First-principles data

Q: What does DFT-r2SCAN give for Co-site Ir in monoclinic CaCoGa4 intermetallic (P2_1/m, #11) (1 out of 4)?
A: The a is 4.092 Å, the length of lattice vector b is 6.551 Å, the unit cell dimension c is 8.055 Å, the average distance from the dopant site to its 7 nearest neighbors is 2.528 Å and the relative variation of the volume per atom is 1.723 %.

Q: What does DFT-HSE06 give for Li-site Br (site 2 of 2) in Föppl-structure LiO (1 out of 16)?
A: The calculated largest Eg near the Fermi energy is 3.500 eV and the calculated HOMO-LUMO gap is 3.500 eV.
In experiments on undoped LiO (P63/mmc), the optical gap is 3.0 eV (powder, 295 K, UV/Vis diffuse reflectance).

Task: estimate the HSE06+D3(BJ) result for a two-dimensional (2D) nanosheet of orthorhombic InSbTe3 (Pnma, #62) (2 ML).
Answer: EA 4.25 eV

Task: estimate the vdW-DF3-opt2 result for the (11-20) face of hexagonal IrPd5 intermetallic (P-6m2, #187) (film thickness 5.5 Å).
Answer: DOS within ~0.2 eV of EF 2.034 states/eV per atom

Task: estimate the DFT-PBEsol result for the (110) face of cubic Fr2NaAsBr6 (Fm-3m, #225) (film thickness 15.6 Å).
Answer: calculated minimum direct band gap 2.549 eV

Q: What does DFT-PBEsol give for the neutral Pd vacancy (site 5 of 5) in tetragonal La3ScPd12 intermetallic (P4/mmm, #123) (supercell of 32 atoms)?
A: The DOS within ~0.4 eV of EF is 0.379 states/eV per atom.

Task: estimate the HSEsol result for orthorhombic MgCu2SiSe4 (Pmn2_1, #31).
Answer: calculated largest Eg near the Fermi energy 2.022 eV and calculated HOMO-LUMO gap 2.022 eV

Q: What does SevenNet-0 (machine-learned potential) give for monoclinic aluminum niobium oxide AlNbO4 (C2/c, #15)?
A: The V/N is 9.8 A^3/atom.